compound  symmetry  system  functional  remark  result  observed
BaSrMn$_{4}$O$_{8}$  P$\bar{3}$1m, No. 162  -  DFT (PBEsol)  -  ΔH$_{f}$ -1.96 eV/atom  -
Ti$_{3}$SbO$_{2}$  P$\bar{3}$m1, No. 164  at 6 GPa  SOGGA11  -  calculated E$_{gap}$ 0.00 eV  -
C$_{7}$H$_{4}$Br$_{2}$O  P2$_{1}$/m, No. 11  -  DD-RSH-CAM  -  calculated E$_{gap}$ 4.09 eV  -
Ga2Al8P4Sb5As  C2  -1% biaxial strain in the (001) plane  HSE06 hybrid DFT  -  maximum first-shell bond length around gallium 2.603 Å; lattice strain Δd/d$_{0}$ of the (001) planes 0.909 %  -
TiTaCu$_{5}$Pt  Pmm2, No. 25  -  r2SCAN meta-GGA  -  density of states within about 0.2 eV of the Fermi energy 0.667 states/eV per atom; modulus of rigidity (Hill average) 45.07 GPa; aggregate Young's modulus Y (VRH) 124.3 GPa; Voigt-Reuss-Hill Poisson ratio ν$_{VRH}$ 0.379; polycrystalline longitudinal elastic wave velocity v$_{l}$ 4.520 km/s; v$_{t}$ (polycrystal) 1.995 km/s  -
Ba$_{2}$NbMoO$_{6}$  Fm$\bar{3}$m, No. 225  at 20 GPa  WC  not the ground state; doubtful: the k-mesh, or the interpolation on it, may be too coarse  density of states within about 0.2 eV of the Fermi energy 0.312 states/eV per atom  -
C$_{4}$H$_{8}$N$_{10}$O$_{8}$  P$\bar{1}$, No. 2  -  ωB97X  -  calculated E$_{gap}$ 8.58 eV  -
LaAuZn$_{2}$Si  Imm2, No. 44  +2.4% uniaxial strain along [100]  PET-MAD-S 1.6 (machine-learned potential)  -  average volume per atom 19.3 Å³ per atom  -
RuPtRhAl  F-43m  on the lattice of RuPtNiAl  rVV10  -  calculated E$_{gap}$ 0.00 eV  -
C$_{6}$H$_{14}$P$_{4}$O$_{4}$Te$_{2}$  P$\bar{1}$, No. 2  -  TASK  doubtful  harmonic average of the effective mass of holes over crystal directions 2.752 m₀  -
In$_{4}$Al$_{3}$N$_{2}$Sb$_{5}$  R3m, No. 160  -  DFT (PBEsol)  -  density of states within about 0.4 eV of the Fermi energy 0.156 states/eV per atom  -
Au2GeO3  Cc  -  SevenNet-l3i5 (machine-learned potential)  -  ΔH$_{f}$ -0.60 eV/atom  -
Y3NiZn2Al3  P-62m  +2% uniaxial strain along [0001], other dimensions held  LAK  -  calculated E$_{gap}$ 0.00 eV  -
Nb$_{3}$Ga$_{4}$  Immm, No. 71  -  rMS-RPBEl  -  ΔH$_{f}$ -0.26 eV/atom  -
SnSiO$_{4}$  P312, No. 149  -  DFT (PBEsol)  -  harmonic average of the effective mass of holes over crystal directions 1.565 m₀  -
PdCd  Pm$\bar{3}$m, No. 221  -  r2SCAN meta-GGA  -  average volume per atom 17.0 Å³ per atom  PdCd (P4/mmm): volume 16.64 Å³/atom (diffraction)
SrCu2O3  Pmmn  at 20 GPa  r2SCAN meta-GGA  -  calculated E$_{gap}$ 0.00 eV  -
C$_{7}$H$_{5}$NS$_{5}$  P$\bar{1}$, No. 2  -  HISS  -  calculated direct gap E$_{g}$,dir 2.130 eV; harmonic average of the effective mass of holes over crystal directions 1.425 m₀  -
Fe2CoPt3  Cmmm  at 10 GPa  r2SCAN meta-GGA  -  a-axis lattice constant 3.782 Å; lattice constant b 11.38 Å; cell length c 7.360 Å; calculated density 15.86 g/cm³; average nearest-neighbor distance 2.627 Å; shortest center-to-vertex distance in the Pt coordination polyhedron 2.615 Å  -
Co4PdCu  P-6  -  DFT-LDA  -  magnetization M 1.14 μB per atom  -
Ta$_{3}$Fe$_{5}$  Cmmm, No. 65  -  DFT (PBEsol)  -  density of states within about 0.2 eV of the Fermi energy 0.862 states/eV per atom; spin polarisation near the Fermi level -31.92 %; maximum local spin moment 1.946 μ_B  -
FeCu$_{2}$Ga$_{3}$  P4/mmm, No. 123  -  PET-OMat-S (machine-learned potential)  -  ΔH$_{f}$ -0.04 eV/atom  -
HfMn$_{2}$Ga$_{5}$  I4/mmm, No. 139  spins ferromagnetic  r2SCAN meta-GGA  -  a-axis lattice constant 3.940 Å; cell length c 15.74 Å; calculated density 8.660 g/cm³; average nearest-neighbor distance 2.631 Å  -
Hg$_{4}$ZnSeTe$_{4}$  Cm, No. 8  -  r2SCAN meta-GGA  -  average volume per atom 32.7 Å³ per atom  -
RuCo$_{2}$Ni  Cm, No. 8  +3% biaxial strain in the (010) plane  DFT (PBEsol)  -  density of states within about 0.2 eV of the Fermi energy 1.437 states/eV per atom; average Fermi velocity 2.467 10⁵ m/s; spin polarisation near the Fermi level -16.42 %; maximum local spin moment 1.530 μ_B; average in-plane stress (tensile positive) 11.98 GPa  -
TiNbMoAl$_{2}$  P$\bar{1}$, No. 2  +2% uniaxial strain along [001]  r2SCAN meta-GGA  -  a-axis lattice constant 5.254 Å; lattice constant b 5.257 Å; cell length c 7.044 Å; calculated density 5.951 g/cm³; average nearest-neighbor distance 2.664 Å; shortest center-to-vertex distance in the Al coordination polyhedron 2.635 Å  -
V$_{3}$Pd$_{2}$Pt  P4/mmm, No. 123  +2.4% uniaxial strain along [110]  DFT-LDA  -  density of states within about 0.2 eV of the Fermi energy 0.910 states/eV per atom  -
In$_{5}$Zn  Pmma, No. 51  -  DFT (PBEsol)  without LO-TO splitting  maximum zone-center phonon frequency (no LO-TO splitting) 159 cm-1  -
Ag$_{6}$PNbS$_{8}$  P$\bar{4}$m2, No. 115  -  DFT (PBEsol)  -  average volume per atom 28.3 Å³ per atom  -
Sr2Pt4Ga3Al  P-4m2  +1% uniaxial strain along [001]  MGGAC  -  density of states within about 0.2 eV of the Fermi energy 0.467 states/eV per atom  -
MoWSb3  Cm  at 4 GPa  r2SCAN meta-GGA  -  average volume per atom 20.6 Å³ per atom  -
RhTi4Al5  P4/mmm  -  DFT (PBEsol)  -  B$_{0}$ 130 GPa  -